DFT results

At the DFT (r2SCAN) level, CoSb2-type IrN₂ ((010) in-plane biaxial strain of -2.4%) (remark: without LO-TO splitting) shows a highest optical phonon frequency at Γ of 955 cm-1. According to PET-OMat-S (machine-learned potential), LaZnSi [P63/mmc] has a formation energy from the elements of -0.7 eV per atom. According to DFT (PBEsol), Mo3PtSe8 [R-3] has a total magnetic moment per atom of 0.3 μ_B/atom. At the WC level, SrCO₃ [Imm2] shows a volume of 14 Å^3/atom. Experiment gives SrCO3 (Pnma) a volume of 12.76 Å³/atom (diffraction).